DFT results

compound; space group; system; method; remark; result; experimental value
tetragonal AgInSnSe4; I-4; -; DD-r²SCANH with spin-orbit coupling; -; calculated VBM–CBM gap 1.64 eV; AgInSnSe4 (tetragonal): band gap 0.94 eV
CsDyZnTe3; Cmcm; -; r²SCAN+rVV10; 4f moments left out; magnetic moment per atom 0.00 μB per atom; -
orthorhombic ErFe5Al7; Imm2; -; r2SCAN; 4f moments left out; "largest atomic magnetic moment 2.67 Bohr magnetons; volume magnetization μ0M 0.65 T; modulus of the electron spin polarization P(EF) 22 %; energetic preference for ferromagnetism over the lowest-lying alternative ordering 15 meV per magnetic atom"; ErFe5Al7 (alloy, I4/mmm): saturation moment per atom 0.1 μB (2 K, magnetization)
tetragonal LaHf2Ir2; I4/mmm; (105) face; r2SCAN; -; surface formation energy 1.63 J/m2; -
orthorhombic CaZn10Al2; Fmmm; (101) face; r2SCAN; -; surface formation energy 0.93 J/m2; -
tetragonal YCuOSe; P4/nmm; -; HSE06; -; magnetic moment per atom 0.00 μB per atom; -
orthorhombic ZrMnSi; Pnma; (210) face; r²SCAN+rVV10; -; surface formation energy 2.13 J/m2; -
MoBr2Cl3; P-1; -; r²SCAN+U+rVV10; -; "shear modulus μ 8 GPa; Young's modulus (Y) 20 GPa"; -
orthorhombic lithium metagermanate; Cmc2_1; temperature: 300; Boltzmann equation in PBEsol; -; "average lattice thermal conductivity at room temperature from the Boltzmann transport equation (PBEsol) 11.78 W m-1 K-1; PBEsol Boltzmann-transport lattice thermal conductivity κl along the lowest-κ direction at room temperature 9.10 W m-1 K-1; κL,max/κL,min at room temperature from the PBEsol phonon BTE 1.69; average fractional linewidth Γ/ω at room temperature from the phonon BTE with PBEsol force constants 1.60 %; relative contribution of phonon coherences to the lattice thermal conductivity at room temperature (BTE, PBEsol) 2.91 %"; -
LiBa2Rh; R3m; -; r²SCAN+rVV10; -; calculated VBM–CBM gap 0.00 eV; -
orthorhombic Mg2ZnS3; Cmc2_1; temperature: 300; Boltzmann equation in r²SCAN+rVV10; -; "lattice thermal conductivity (κxx + κyy + κzz)/3 at room temperature (r2SCAN, BTE) 13.84 W m-1 K-1; κ_lat along the lowest-conductivity axis (T = 300 K, r2SCAN+rVV10) 12.45 W m-1 K-1; lattice thermal conductivity anisotropy ratio κ_max/κ_min at room temperature (BTE, r2SCAN) 1.25; mean ratio of phonon line width to phonon frequency at room temperature (DFT-BTE, r2SCAN) 0.92 %; relative coherence contribution to the lattice thermal conductivity at room temperature (BTE, r2SCAN) 1.25 %"; -
orthorhombic Fe5Al6; Immm; (011) face; r²SCAN+rVV10; -; surface formation energy 2.12 J/m2; -
monoclinic Ca3GaN3; P2_1/c; -; HSE06, on the structure from r²SCAN, of the electrons alone, at long wavelengths; -; "HSE06 birefringence 0.035; HSE06 refractive index 2.323"; -
triclinic Ag4Zn3Al2; P-1; -; r2SCAN; -; "RMS Fermi velocity vF,rms 11.85 10⁵ m/s; ωp,a 6.87 eV; plasma frequency ωp along b 6.44 eV; c-axis plasma frequency 7.04 eV"; -
triclinic Mn2FeWO6; P1; -; Boltzmann equation in r²SCAN+U; without scattering by spins; "lattice thermal conductivity anisotropy κ_max/κ_min at room temperature (r2SCAN+U, BTE) 1.23; lattice thermal conductivity along the least conductive direction at room temperature (BTE, r2SCAN+U) 2.93 W m-1 K-1; mean phonon thermal conductivity κph at room temperature calculated using r2SCAN with a Hubbard U correction 3.20 W m-1 K-1"; -
Sc5Ga2Bi; I4/mcm; -; r2SCAN; -; "width of the photon-energy range with indefinite permittivity 0.00 eV; C* 7; CIELAB lightness 71; CIELAB a* 4; yellowness (b*) 6; smallest principal plasma frequency ħω_p 1.98 eV"; -